Formula & Symmetry & System & Method & Result & observed \\
\hline
chalcopyrite CdGeAs2 & I-42d & - & HSE06 hybrid DFT & theoretical smallest direct gap 0.463 eV & band gap 0.57 eV \\
SrCuBiSe3 & P21/m & - & revPBE0 & theoretical smallest direct gap 2.235 eV & - \\
Ag2SrS2 & P-3m1, trigonal & - & HSE06 hybrid DFT & theoretical smallest direct gap 1.831 eV; hole mass (harmonic mean over directions) 0.435 m_e; shear modulus (Hill average) 27.18 GPa; Young's modulus (Hill average) 70.41 GPa; elastic constant C11 97.13 GPa; elastic constant C12 38.58 GPa & - \\
ordered AlP0.8As0.2 & Imm2, orthorhombic & at 4 GPa & DFT (PBEsol) & theoretical smallest direct gap 1.187 eV & - \\